* M'-type YTaO₄, Hf-on-Y substitution (Hf(Y)), 25% Hf doping: PBEsol total magnetization of the cell 0.991 μ_B, largest local spin magnetic moment μ_spin 0.270 μ_B
* CrSiTe3 in R-3, sheet, 2 layers: r2SCAN+rVV10 largest local spin magnetic moment μ_spin 3.198 μ_B
* Nb₃SnS₈, nanosheet: PET-MAD-S 1.6 (machine-learned potential) (remark: doubtful: the cell and its end members may not have kept one structure) ΔE_mix vs. isostructural 2D SnS₂ and 2D NbS₂ 60.53 meV per atom
* ordered HfS₁.₂Se₀.₈ in P3m1, Zr-on-Hf substitution (Zr(Hf)) (site 4 of 5), site fraction 1/15: PBE+D3(BJ) a-axis length 3.652 Å, cell length c 29.46 Å, average nearest-neighbor distance at the 6-coordinate dopant site 2.564 Å, relative change in volume per atom -0.007 %
* ordered AgIn₀.₅Al₀.₅Se₂ in I4̄, (1 0 0)-oriented surface, t_film = 12.0 Å: PBE+D3(BJ) VBM depth below vacuum 5.73 eV
* InCu₃O₂ in R3̄m, (0001)-oriented surface, t_film = 13.0 Å: PBEsol VBM depth below vacuum 4.36 eV
* Ge₃N₄, thin (0001)-oriented layer, ≈8 Å thick, N → Sb substitution at the outermost N sites: HSE06@PBE electron affinity χ 4.35 eV
* ScAlO₃ in C2/m: PBE average volume per atom 10.7 Å^3/atom; vs experiment: ScAlO3 (Pnma): volume 9.30 Å³/atom (283 K, diffraction)
* MgZn3O4 in P-43m, neutral Mg-on-Zn antisite, 32-atom cell, from the pure elements: PBE (remark: doubtful) energy of formation -2.43 eV
* In₂AlPAs₂ in Cm, (0 1 0)-oriented surface, t_film = 4.2 Å: PBE VBM depth below vacuum 5.37 eV
* NbSeSBr₂ in Cm: SCAN harmonic mean of the directional hole effective masses 1.636 mₑ
* TiO₂ in Pnma, (0 0 1)-oriented surface, t_film = 18.1 Å: PBEsol average nearest-neighbor distance 1.832 Å, height difference between the highest and lowest nuclei in the film 16.80 Å, shortest interatomic distance 1.773 Å
* 3R-NbS₂, nanosheet, 1 monolayer: PBE+D3(BJ) work function φ 6.04 eV
* GaP in R3̄m, (0001)-oriented surface, t_film = 19.3 Å: rSCAN (remark: doubtful: it includes the strain energy of another functional's geometry) surface energy γ 1.65 J m-2; vs experiment: GaP (F-43m): surface energy 1.5 J/m² (single crystal, (110) face, indentation bend fracture)
* MoSTe, nanosheet: HSE06 (remark: doubtful) VBM depth below vacuum 4.83 eV
* C in R3̄m, nanosheet, 3-layer: rev-vdW-DF2 (remark: doubtful: the k-mesh, or the interpolation on it, may be too coarse) cleavage energy 0.40 J m-2
* MgSiO₃ in C2/m, (0 0 1)-oriented surface, t_film = 11.1 Å: PBE calculated Eg 2.61 eV; vs experiment: bulk MgSiO3 (enstatite, Pbca): band gap 8.8 eV (300 K, normal-incidence specular reflectance)
* MgAg6Cl8 in Fm-3m, neutral Cl interstitial, 30-atom cell, from the pure elements: LDA (remark: doubtful: it includes the strain energy of another functional's geometry) energy of formation 0.33 eV
* ZrSSe in P3m1: r2SCAN+D3(BJ) electron band mass 0.62 mₑ
* tetragonal rutile VO₂, (0 0 1)-oriented surface, t_film = 5.7 Å: PBE D(E) averaged from about 0.2 eV below to about 0.2 eV above EF 0.501 states/eV per atom, near-EF spin polarization 99.23 %, largest local spin magnetic moment μ_spin 0.835 μ_B
* ordered Na₀.₅Li₀.₅VO₃ in C2/c: PBEsol shortest interatomic distance 1.647 Å
* NiCu₃ in R3̄m, (112̄0)-oriented surface, t_film = 6.2 Å: LDA surface energy γ 2.37 J m-2
* Ta₂C in R3̄m: SevenNet-0 (machine-learned potential) average volume per atom 14.1 Å^3/atom; vs experiment: Ta2C (P-3m1): volume 13.77 Å³/atom (293 K, diffraction)
* Be3Ni in I4/mmm, neutral H interstitial, 36-atom cell, Be-rich: PET-OMat-S (machine-learned potential) energy of formation 0.59 eV